When KCl is calculated with LDA, the bulk modulus is 24 GPa. In experiments on it, the bulk modulus is 17.4 GPa (ultrasonic).
We ran PBE+D3 on CaO and found that its bulk modulus is 113 GPa. As measured, it has a bulk modulus of 117 GPa.
When mcconnellite (CuCrO2) is calculated with AM05, the bulk modulus is 153 GPa. Experiment gives CuCrO2 (R-3m) a bulk modulus of 156.7 GPa (powder, high-pressure X-ray diffraction).
We ran SCAN on MnAl2O4 spinel and found that its bulk modulus is 202 GPa. In the lab, it shows a bulk modulus of 200 GPa (single crystal, Brillouin scattering).
When CeVO4 [I41/amd] is calculated with B3LYP, the bulk modulus is 111 GPa. Experiment gives it a bulk modulus of 125 GPa (zircon, powder, 300 K, high-pressure synchrotron XRD).
We ran rVV10 on cubic Mg2Ge and found that its bulk modulus is 49 GPa. Experiment gives Mg2Ge (Fm-3m) a bulk modulus of 54.6 GPa (single crystal, from measured single-crystal elastic constants).
When BaZnF4 [Cmc21] is calculated with PBE+D3, Reuss's bound, as under hydrostatic pressure, the bulk modulus is 54 GPa.
When GdAl2 [Fd-3m] is calculated with rev-vdW-DF2, the bulk modulus is 78 GPa. In experiments on GdAl2 (Fd-3m), the bulk modulus is 78 GPa.
When rhodochrosite (MnCO3) [R-3c] is calculated with r2SCANh, Reuss's bound, as under hydrostatic pressure, the bulk modulus is 109 GPa. As measured, it has a bulk modulus of 108 GPa (compression equation of state).
When Mo is calculated with revTPSS, the bulk modulus is 282 GPa. Experimentally, it has a bulk modulus of 262 GPa (bcc, single crystal, 300 K, adiabatic).
When hexagonal WC [P-6m2] is calculated with r2SCANh, the bulk modulus is 418 GPa. As measured, WC (P-6m2) has a bulk modulus of 397 GPa (powder, synchrotron XRD in a diamond anvil cell).
When CrOCl [Pmmn] is calculated with r2SCAN+D4, the bulk modulus is 47 GPa. As measured, CrOCl (Pmmn) has a bulk modulus of 29 GPa (orthorhombic FeOCl-type layered ambient phase, single crystal, single-crystal x-ray diffraction in diamond anvil cell).
We ran r2SCAN+D3 on alpha-BeH2 [Ibam] and found that its bulk modulus is 30 GPa.
When A15 V3Ge is calculated with rev-vdW-DF2, the bulk modulus is 192 GPa. Measurements on it find a bulk modulus of 176.7 GPa (A15, 4 K, adiabatic).
We ran r2SCAN on LaPO4 [P21/c] and found that its bulk modulus is 116 GPa. In the lab, LaPO4 (P21/c) shows a bulk modulus of 125 GPa (single crystal, high-pressure single-crystal X-ray diffraction).
We ran r2SCAN+rVV10 on MgAl2O4 spinel [Fd-3m] and found that its bulk modulus is 203 GPa. Experimentally, it has a bulk modulus of 197.9 GPa (spinel, 298 K, adiabatic).
When C14 Laves phase TiCr2 is calculated with BEEF-vdW, the bulk modulus is 196 GPa. In experiments on it, the bulk modulus is 159 GPa (C14).
When PbBi2S4 [Pnma] is calculated with PBE, Reuss's bound, as under hydrostatic pressure (remark: it relaxed far from the starting structure), the bulk modulus is 29 GPa. When PbBi2S4 (Pnma) is measured, the bulk modulus is 51 GPa (galenobismutite, single crystal, third-order Birch-Murnaghan fit to 20.9 GPa, X-ray diffraction under pressure).
When B1 ZrN is calculated with optB86b-vdW, the bulk modulus is 261 GPa. Measurements on it find a bulk modulus of 248 GPa.
When B32 LiIn is calculated with vdW-DF-cx, the bulk modulus is 37 GPa. As measured, it has a bulk modulus of 39 GPa (NaTl type).
We ran LAK on spinel CdCr2Se4 [Fd-3m] and found that its bulk modulus is 68 GPa. In experiments on CdCr2Se4 (Fd-3m), the bulk modulus is 81 GPa (powder, 300 K, synchrotron XRD in helium).
We ran optB88-vdW on CeRhAs [Pnma] and found that its bulk modulus is 106 GPa. In the lab, CeRhAs (Pnma) shows a bulk modulus of 70 GPa (250 K, synchrotron powder XRD in a diamond anvil cell to 2.5 GPa).
We ran revPBE+D3 on Ca2N [R-3m] and found that its bulk modulus is 38 GPa. Experiment gives it a bulk modulus of 45 GPa (synchrotron powder XRD in a diamond-anvil cell at room temperature).
When sylvanite (AgAuTe4) is calculated with r2SCAN+D3, the bulk modulus is 35 GPa. Experimentally, AgAuTe4 (P2/c) has a bulk modulus of 41.1 GPa (low-pressure monoclinic P2/c, single crystal, 300 K, high-pressure XRD).